vdW-DF2 gives the (100) surface plane of TaMoC2 (Imm2, #44) (5.9 Å thick) a DOS within ~0.2 eV of EF of 0.524 states/eV per atom.

r²SCAN+D3(BJ)-ATM predicts that Au substituting for Mg (site 3 of 5) in Mg5ZnO6 (Amm2) (1 in 20) has a net μ_spin per cell of 1 Bohr magnetons and a max. atomic spin moment ms of 0.420 Bohr magnetons.

r²SCAN predicts that tellurium incorporated on the antimony sublattice in NaSnSb (P63mc, #186) (sublattice concentration 1/8) has a length of lattice vector a of 4.343 Å, a lattice parameter c of 11.77 Å, an avg. dopant–NN distance (7 neighbors) of 3.231 Å and a ΔV_atom/V_atom of 0.680 %.

GW (G₀W₀@PBE) gives ordered In0.5Al0.5N (Pmc21, #26) a calculated band-gap energy of 2.55 eV. Experiment gives In0.5Al0.5N (alloy, wurtzite, P63mc) an optical gap of 2.56 eV (film, sputtered on sapphire, degenerate n-type 10^20-10^21 cm-3, Burstein-Moss shifted).

PBE predicts that the (110) surface plane of CoNiAl2 (P4/mmm, #123) (8.0 Å thick) (remark: doubtful: it includes the strain energy of another functional's geometry) has a surface formation energy of 1.75 J/m2.

WC predicts that the (11-20) surface plane of ordered In0.5Ga0.5Bi (R-3m, #166) (4.3 Å thick) (remark: doubtful) has a DOS within ~0.2 eV of EF of 0.540 states/eV per atom.

HSE06 predicts that a 2D sheet of BiSb3Te6 (Pm, #6) (number of layers: 1) has a calculated band-gap energy of 1.12 eV. As measured, bulk BiSb3Te6 (alloy, R-3m) has a band gap of 0.17 eV (FTIR absorption edge).

PBE+D3 predicts that gallium incorporated on the silicon sublattice (next to 1 C) in GeSi3C3Sn (P3m1, #156) (sublattice concentration 1/12) (remark: doubtful: it includes the strain energy of another functional's geometry) has a ΔE_sub of -0.22 eV.

PBE gives a neutral vacant germanium site (next to 4 Ge) in ordered Si0.5Ge0.5 (P-6m2, #187) (32-atom supercell) an average displacement of first-nearest-neighbor atoms away from the defect site of -0.199 Å and a largest displacement of a host atom of 0.435 Å.

PBE predicts that the (100) surface plane of ordered Zr0.6Ti0.4N (C2/m, #12) (3.5 Å thick) has a surface formation energy of 1.82 J/m2.

PBEsol gives the (10-10) surface plane of LuF3 (P-3m1, #164) (13.2 Å thick) an ionization energy of 9.04 eV.

rev-vdW-DF2 gives the (010) surface plane of Rb2NiTe2 (Immm, #71) (8.2 Å thick) an electron affinity (EA) of 3.01 eV.

PBE0@PBE predicts that alpha-Bi2Se3 has a calculated band-gap energy of 0.94 eV. In the lab, Bi2Se3 (R-3m) shows a band gap of 0.3 eV (quintuple-layer structure, ARPES).

AM05 predicts that Heusler LiPd2Ga (Fm-3m, #225) (remark: doubtful) has a DOS within ~0.4 eV of EF of 0.361 states/eV per atom.

PBEsol gives the (11-20) surface plane of ordered ZnS0.5Te0.5 (P3m1, #156) (6.1 Å thick) a surface formation energy of 0.29 J/m2.

PBE+D3(BJ) gives the (100) surface plane of BaZnAsF (P4/nmm, #129) (8.4 Å thick) an ionization energy of 3.58 eV.

revPBE gives TiZr2NbO8 (Pmmm, #47) a max. atomic spin moment ms of 0.284 Bohr magnetons.

LDA predicts that a neutral vacant molybdenum site (next to 3 S and 3 Te) in ordered MoS0.5Te1.5 (P3m1, #156) (24-atom supercell) has a max. atomic spin moment ms of 0.000 Bohr magnetons.

PBE predicts that a neutral Ga-on-V antisite in Sr2GaVO6 (Fm-3m) (40-atom cell) (remark: doubtful) has a net μ_spin per cell of 0.199 Bohr magnetons and a max. atomic spin moment ms of 0.016 Bohr magnetons.

PBE predicts that the (100) surface plane of ordered Hf0.5Ti0.5O2 (P-421m, #113) (7.0 Å thick) has an electron affinity (EA) of 4.99 eV.

PBE predicts that a 2D sheet of WSeTe (P63mc, #186) (layer count 3) (remark: doubtful) has an ionization energy of 5.29 eV.

PBE predicts that LiFeAs (P4/nmm) has a DOS within ~0.4 eV of EF of 0.624 states/eV per atom, a DOS spin polarization near EF of -30.35 % and a max. atomic spin moment ms of 0.377 Bohr magnetons.

LDA gives ordered W0.5Mo0.5Se2 (Cc, #9) (remark: doubtful: it includes the strain energy of another functional's geometry) an enthalpy of formation of -0.67 eV/atom.

PBE predicts that GeSi3O8 (P3) has a mean atomic volume of 16.7 Å^3/atom.